Computed values

| Compound | Space group | System | Method | Remark | Volume [Å³/atom] | observed |
|---|---|---|---|---|---|---|
| orthorhombic Nb₄Mo₂Si₃Ge | Amm2, No. 38 | - | PET-OMat-S (machine-learned potential) | - | 15.8 | - |
| tetragonal KLaSn₂O₆ | I4̄2m, No. 121 | -1% isotropic strain within the (001) plane | MACE-MPA-0 (machine-learned potential) | - | 13.5 | - |
| tetragonal Sc₆IrCo | I4/mmm, No. 139 | - | GGA-PBEsol | - | 20.0 | - |
| orthorhombic Sr₂Cu₃O₅ | Cmmm, No. 65 | +2% isotropic strain within the (010) plane | MACE-MPA-0 (machine-learned potential) | - | 14.0 | - |
| rhombohedral Ga₄Al₃NAs₆ | R3m, No. 160 | - | GFN1-xTB (tight binding) | - | 21.4 | - |
| CsCu2P | I41/amd | at 1 GPa | WC | - | 28.2 | - |
| rhombohedral AsS₂ | R3̄m, No. 166 | - | rVV10 | - | 21.0 | - |
| rhombohedral In₄AlN₄Sb | R3m, No. 160 | - | r²SCAN+rVV10 | - | 17.4 | - |
| rocksalt InP | Fm3̄m, No. 225 | +0.8% strain applied along the [110] axis | HSE | - | 20.6 | unstrained InP (F-43m): volume = 25.03 Å³/atom (diffraction) |
| trigonal ZrPtSe₂Te₂ | P3̄m1, No. 164 | - | rev-vdW-DF2 | - | 25.8 | - |
| Mn5CoNi | R3m | +2% biaxial strain in the (0001) plane | HSE | - | 10.5 | - |
| trigonal Pb₃Sn₃S₄Se₂ | P3m1, No. 156 | -1% strain applied along the [112̄0] axis | r²SCAN+SOC | doubtful: the cells may differ in a second way, such as a distortion that only some of them made, so their differences needn't come from the stated change | 26.8 | - |
| Ni2Mn3GaO8 | P2/c | - | PBE+U | - | 11.1 | - |
| tetragonal CrIr | P4/mmm, No. 123 | - | MACE-MPA-0 (machine-learned potential) | - | 13.3 | - |
| trigonal ordered Cd₀.₅Zn₀.₅Se | P3m1, No. 156 | - | MACE-MPA-0 (machine-learned potential) | - | 26.9 | - |
| Na3Mn2BiO6 | C2/m | at 10 GPa | CHGNet 0.3.0 (machine-learned potential) | - | 11.4 | - |
| orthorhombic CTe₂ | Pbcn, No. 60 | - | PET-OMAD-S+D3(BJ) (machine-learned potential) | - | 24.7 | - |
| hexagonal NaLaNiCuAs₂ | P6̄m2, No. 187 | +1.6% isotropic strain within the (0001) plane | HSE | - | 20.8 | - |
| monoclinic C₈H₈N₂O₂ | C2/c, No. 15 | - | r²SCAN+D4 | - | 8.9 | volume = 9.38 Å³/atom (133 K, diffraction) |
| orthorhombic ordered NaBr₀.₅I₀.₅ | Imma, No. 74 | - | GGA-PBEsol | - | 29.4 | - |
| NbAu6Ag | C2/m | -1.2% uniaxial strain along [001] | GGA-PBEsol | - | 17.1 | - |
| BaSrCr4O8 | P-31m | - | PET-OMat-S (machine-learned potential) | - | 15.7 | - |
| rhombohedral CaSb₂RuO₆ | R3, No. 146 | - | HSE | doubtful | 15.5 | - |
| MoSe2 | C2/m | at 1.5 GPa | rVV10 | - | 20.9 | - |